DFT results

Calculations on ZrTiMn2Co2Ga2 (P-4m2) (2 + 2 superlattice) with DFT-r2SCAN (remark: doubtful: it includes the strain energy of another functional's geometry) yield an enthalpy of formation of -0.2 eV per atom.
Calculations on Ta2NbMo3 (C2/m, No. 12) with DFT-r2SCAN yield a V/N of 17 Å³ per atom.
Calculations on NbCuNi (Imma, No. 74) (m/n superlattice, m = 1, n = 1) with DFT-r2SCAN yield an average DOS within approximately ±0.4 eV of the Fermi level of 1.314 states/eV per atom.
With DFT-PBEsol, we obtain for Rb2InGaAs2H2 (P3m1, No. 156) (m/n superlattice, m = 2, n = 2) an enthalpy of formation of -0.3 eV per atom.
Calculations on Rb2MnBr2Cl2 (Cmm2, No. 35) (m/n superlattice, m = 2, n = 2) with DFT-PBEsol (remark: not the ground state) yield a maximum local spin moment of 4.416 μ_B, a magnetocrystalline anisotropy energy (positive for an easy axis) of -0.012 meV atom⁻¹, a MAE per unit volume (positive for easy-axis anisotropy) of -0.062 MJ/m³, a local orbital moment on the most magnetic species of 0.005 μ_B, an arithmetic mean of the Voigt and Reuss shear moduli of 8.49 GPa and a Young's modulus E in the Hill approximation of 22.30 GPa.
With DFT-r2SCAN, we obtain for Cs2NiRhS4 (P2/c, No. 13) (m/n superlattice, m = 2, n = 2) a crystal density of 5.183 g/cm^3, an average nearest-neighbor distance of 2.625 Å, a cell length a of 7.743 Å, a b of 7.446 Å, a c-axis lattice parameter of 6.399 Å and a β (conventional cell) of 105.2 °.
In experiments on MoS2 (R3m), the volume is 17.61 Å³/atom (diffraction). With r2SCAN+D3(BJ), we obtain for rhombohedral molybdenum disulphide a V/N of 18 Å³ per atom.
With OFR2, we obtain for Hf4Ni (I4/mmm) (remark: doubtful: it includes the strain energy of another functional's geometry) an enthalpy of formation of -0.2 eV per atom.